Simulation summary

A neutral As antisite on the Ag site in Li₂CaAg₂As₂ [R3̄m, #166] (simulation box of 28 atoms) was studied in HSE06, where its DOS within ~0.4 eV of EF equals 0.053 states/eV per atom.

A neutral Sr interstitial in SrAl2As2 [P63/mmc] (40-atom cell, from the pure elements) was studied in LDA (remark: doubtful: it includes the strain energy of another functional's geometry), where its energy of formation equals 0.02 eV.

Within PBEsol, the MgHgZnTe₃(010) surface [Cm, #8] (film 4.5 angstroms in thickness) is found to have an electron affinity χ of 3.37 eV.

Within optB88-vdW, a neutral In-site vacancy (site 1 of 3) in YSc₃In₃N₇ [Cm, #8] (simulation box of 42 atoms) (remark: doubtful: the moment doesn't fit the electron count, so bands are partly filled on this k-mesh) is found to have a total spin magnetic moment of the cell of 0.755 μ_B and a maximum spin magnetic moment on a single atom of 0.183 μ_B.

Within LDA, As substituting for Si (site 2 of 3) in SnGe12Si3 [P3m1] (1 in 9) (remark: doubtful: it includes the strain energy of another functional's geometry) is found to have a substitution energy E_sub of 0.45 eV.

Within HSE06, the MgGa₅(110) surface [C2/m, #12] (film 7.3 angstroms in thickness) is found to have a DOS within ~0.2 eV of EF of 0.230 states/eV per atom.

thortveitite (Sc2Si2O7) [C2/m] was studied in r²SCAN, where its cell parameter a equals 6.524 angstrom, its b-axis lattice constant equals 8.520 angstrom and its c equals 4.694 angstrom. Experiment gives Sc2Si2O7 (C2/m) a = 6.503, b = 8.498, c = 4.682 Å (structure refinement, on the paper's own axes).

Within r²SCAN, BaIn2As2 [P2/m] is found to have a cell parameter a of 10.36 angstrom, a b-axis lattice constant of 4.337 angstrom, a c of 13.45 angstrom and a β (conventional cell) of 95.84 degrees. As measured, BaIn2As2 (P2/m) has a = 10.275, b = 4.301, c = 13.332 Å (monoclinic EuGa2P2 type, single crystal, 200 K, single-crystal X-ray diffraction, on the paper's own axes).

The (010) surface of CoPt2Cu4 [Immm] (3.6 Å film) was studied in PBEsol, where its electron work function equals 4.91 eV.

Within r2SCAN+rVV10, CaGe₂P₂ [R3̄m, #166] is found to have a volume of 20.4 Å3/atom.

A (112̄0) slab of Sc₂InS (≈9-Å-thick layer with the outermost S substituted by Te, indices in the ordered crystal's lattice basis) was studied in PBEsol, where its electron work function equals 3.42 eV.

Within PBEsol, a (101) film of La3Ta2N6 (about 12 Å thick, with Sb for the outermost Ta) is found to have a DOS within ~0.2 eV of EF of 0.321 states/eV per atom.